Computed values

| crystal | space group | system | experimental value | theory | remark | result |
|---|---|---|---|---|---|---|
| tetragonal PtRu | P4/mmm | - | - | DFT (PBEsol) | - | lowest optical phonon at the zone centre (negative if imaginary) 163.8 cm⁻¹ |
| Pt10Zn3Sn3 | Amm2 | - | - | DFT (PBEsol) | - | formation energy -0.42 eV per atom |
| orthorhombic Sn4Ir | Ccce | - | Sn4Ir (I41/acd): band gap = 0 eV (a metal, no gap) | PW91 | - | calculated band gap 0.00 eV |
| orthorhombic CrWNb2N4 | Amm2 | -1% biaxial strain parallel to (001) | - | PET-OMat-S (machine-learned potential) | - | volume 10.1 Å³ per atom |
| bcc Sn | - | - | - | DFT (PBEsol) | - | density of states within about 0.2 eV of the Fermi level 0.581 states/eV per atom; mean Fermi velocity 14.70 10⁵ m/s; elastic constant C11 44.67 GPa; elastic constant C12 59.08 GPa; elastic constant C44 21.65 GPa |
| monoclinic HgMnSe2 | Cm | +1% [001] uniaxial strain | - | SevenNet-0+D3(BJ) (machine-learned potential) | - | energy relative to the unstrained cell 0.224 meV/atom; uniaxial stress, positive in tension 0.271 GPa |
| orthorhombic Co2Fe2HfY | Imm2 | - | - | MACE-MPA-0 (machine-learned potential) | without LO-TO splitting | highest zone-center phonon 262 cm⁻¹ |
| cubic PbGe | F-43m | - | - | DFT (LDA) | - | volume 29.3 Å³ per atom |
| WP | P63/mmc | at 10 GPa | - | PET-OMat-S (machine-learned potential) | - | enthalpy relative to the WC type structure 98.69 meV/atom |
| orthorhombic GaAgSeS | I212121 | - | GaAgSeS (alloy, I-42d): band gap = 2.33 eV (nanostructure, UV-vis absorption edge extrapolation) | PBE0@PBE | - | calculated smallest direct gap 2.507 eV |
| orthorhombic MoW | Cmme | - | - | WC | - | density of states within about 0.2 eV of the Fermi level 0.557 states/eV per atom; mean Fermi velocity 7.219 10⁵ m/s |
| monoclinic Hf4Bi2LiNaO12 | Pm | - | - | MACE-MPA-0 (machine-learned potential) | - | shear modulus (Hill average) 76.20 GPa; Young's modulus (Hill average) 193.0 GPa; Poisson's ratio (Hill average) 0.266; longitudinal speed of sound in a polycrystal 5.300 km/s; transverse speed of sound in a polycrystal 2.991 km/s; elastic Debye temperature 419.1 K |
| TaMoPt2 | Pmm2 | on the lattice of WMoPt2 | - | DFT (r2SCAN) | - | density of states within about 0.2 eV of the Fermi level 0.415 states/eV per atom; mean Fermi velocity 5.824 10⁵ m/s |
| tetragonal Bi2PbTe4 | I-4m2 | P = 3 GPa | - | DFT (PBEsol) | - | change in volume -6.350 % |
| orthorhombic WHf2 | Cmmm | +1.2% [010] uniaxial strain | - | DFT (PBEsol) | - | density of states within about 0.2 eV of the Fermi level 1.332 states/eV per atom; energy relative to the unstrained cell 1.302 meV/atom; uniaxial stress, positive in tension 2.041 GPa |
| hexagonal GaAs | P63/mmc | - | GaAs (F-43m): shear modulus = 46.6 GPa, Young's modulus = 117 GPa, longitudinal speed of sound = 5.24 km/s, transverse speed of sound = 3.35 km/s (single crystal, 300 K, piezoelectrically active shear mode); GaAs (sphalerite, F-43m): Poisson's ratio = 0.29 | GFN1-xTB (tight binding) | - | shear modulus (Hill average) 15.73 GPa; Young's modulus (Hill average) 43.66 GPa; energy relative to the zinc blende structure 255.2 meV/atom; Poisson's ratio (Hill average) 0.388; longitudinal speed of sound in a polycrystal 3.767 km/s; transverse speed of sound in a polycrystal 1.611 km/s |
| orthorhombic NiGe | Pnma | - | - | DFT (r2SCAN) | - | density of states within about 0.2 eV of the Fermi level 0.254 states/eV per atom |
| monoclinic WNbSi4 | C2/m | -3% biaxial strain parallel to (001) | - | DFT (PBEsol) | - | volume 13.4 Å³ per atom |
| rhombohedral GaInO3 | R-3 | - | - | DFT (PBE) | - | lattice constant a 5.305 Å; lattice constant c 14.31 Å; density 6.642 g/cm³; mean distance to the nearest neighbour 2.013 Å |
| hexagonal Ga2CuInO4 | P-6m2 | - | - | MACE-MPA-0 (machine-learned potential) | - | formation energy -1.50 eV per atom |
| hexagonal Co9Fe | P-6m2 | P = 3 GPa | - | WC | - | density of states within about 0.2 eV of the Fermi level 0.971 states/eV per atom; spin polarisation near the Fermi level -53.27 %; largest spin moment on one atom 2.177 μB |
| rhombohedral In2Sc3N5 | R-3m | +2% strain along [0001], no Poisson relaxation | - | DFT (PBEsol) | - | hole mass (harmonic mean over directions) 0.407 m_e; energy relative to the unstrained cell 5.327 meV/atom; uniaxial stress, positive in tension 7.532 GPa |
| monoclinic NiPtCo2Si4 | Pm | - | - | MACE-MPA-0 (machine-learned potential) | - | volume 12.7 Å³ per atom |
| rhombohedral Al3In2As5 | R3m | -1.5% biaxial strain parallel to (0001) | - | DFT (PBEsol) | - | hole mass (harmonic mean over directions) 0.143 m_e; energy relative to the unstrained cell 4.986 meV/atom; mean in-plane stress, positive in tension -2.156 GPa |